First-principles data

Crystal	Symmetry	expt.	Functional	Remark	ΔHf [eV atom⁻¹]
V₆CO₂	P3̄1m	-	r²SCAN+rVV10	-	-1.2
Zn₂Co₅Fe	I4/mmm	-	r2SCAN	-	0.0
Rh₂Cd₂RbKCl₁₂	C2	-	PBEsol	-	-1.1
Al₄InN₂P₃	R3m	-	r2SCAN	-	-0.6
FeZrMgGe₂	C2/m	-	MACE-MPA-0 (machine-learned potential)	-	-0.4
CuAlS₂	R3̄m	-	MACE-MPA-0+D3(BJ) (machine-learned potential)	-	-0.8
BiIn₃Cu₄	C2/c	-	r2SCAN	-	0.0
Ni₅Cr₃	Cmmm	-	PBEsol	doubtful	0.0
Zn₃HgSe₃Te	Imm2	-	HSE06	-	-0.7
C₂H₉N₄O₄As	Cc	-	LDA	doubtful: it includes the strain energy of another functional's geometry	-0.8
La3PbN2	I4/mmm	-	WC	doubtful: it includes the strain energy of another functional's geometry	-1.2
LiCuBi2Se4	P2/m	-	r2SCAN	-	-0.5
AuKSe	Cmcm	-	MS2	doubtful: it includes the strain energy of another functional's geometry	-0.7
AlZr₃Se	Cmcm	-	r2SCAN	-	-0.8
Ga₄Al₂SbPAs₄	Cm	-	PBEsol	-	-0.3
PdRuSb	F4̄3m	-	RPA@r²SCAN	-	-0.1
AlInPt₆	P4/mmm	-	PBEsol	-	-0.5
tetragonal Mn₂Ca₃O₇	-	-	LDA	not the ground state; doubtful: it includes the strain energy of another functional's geometry	-2.8
SnAu₃	Fm3̄m	-	BEEF-vdW	-	0.0
Pb2VO4	I4/mmm	-	optB88-vdW	-	-1.9
Cu2SiP2	I-42d	-	rSCAN	doubtful: it includes the strain energy of another functional's geometry	-0.1
AgCNSe	Pnnm	-	MACE-MPA-0 (machine-learned potential)	-	0.2
zincblende titanium carbide	F4̄3m	TiC (Fm-3m): formation enthalpy -186 kJ/mol, or -0.9639 eV/atom (298 K, calorimetry)	WC	-	-0.2
W2VSe4Te2	P3m1	-	LDA	doubtful: it includes the strain energy of another functional's geometry	-0.5